Computed values

Task: estimate the HSE result for B1 AlN.
Answer: computed smallest direct gap 7.161 eV
Experiment gives AlN (F-43m) a smallest direct gap of 5.93 eV (film, spectroscopic ellipsometry).